At the GW (G0W0 from PBE) level, cubic diamond (C) shows a calculated VBM–CBM gap of 5.52 eV. In experiments on it, the band gap is 5.5 eV (diamond, 298 K).
According to PBE, cubic AlN (space group F-43m) (+1.6% biaxial strain in the (110) plane) has a low-frequency dielectric constant of 8.9. In the lab, AlN (F-43m) shows a static permittivity of 8.07 (film, from the ellipsometric dielectric function).
At the r2SCAN+rVV10 level, SnTiO2S (space group P4/mmm) shows a DOS within ~0.2 eV of EF of 0.072 states/eV per atom.
According to rSCAN, a two-dimensional crystal of ordered W0.5Mo0.5Se2 (+1% biaxial strain in its plane) has an electron affinity of 4.10 eV.
According to SevenNet-l3i5 (machine-learned potential), Hf3Zr3O2 (space group C2) (+2% biaxial strain in the (001) plane) has a strain energy of 7.569 meV/atom and a mean in-plane normal stress in the tension-positive convention of 3.281 GPa.
According to MACE-MPA-0 (machine-learned potential), Zn3SSe2 (space group I-4m2) has a bulk elastic modulus of 61 GPa.
According to PBE, V2Mn2AlB3 (space group P63/mmc) has a net spin moment of 0.39 Bohr magnetons per atom.
At the HSE06@PBE level, CuPt-type In0.5Ga0.5P shows a calculated VBM–CBM gap of 1.24 eV. When it is measured, the band gap is 1.8 eV (spontaneously ordered sample, approximate value).
According to PBEsol, ordered Sr5Ge1.5Si1.5 (space group F222) (+1.5% biaxial strain in the (100) plane) has a maximum first-shell Sr–neighbour separation r_max of 3.460 Å and an out-of-plane strain normal to (100) of -0.651 %.
According to PBE, the tin carbide SnC2 (space group P-3m1) has a volume of 13.4 Å3/atom.
According to SCAN, ScTe (space group P63/mmc) (remark: doubtful: the average over energy may be far from the value at the Fermi level itself, and can even change the other way) has a DOS within ~0.2 eV of EF of 0.599 states/eV per atom.
At the LDA level, NbRuO4 (space group Cmmm) shows a heat of formation of -2.17 eV per atom.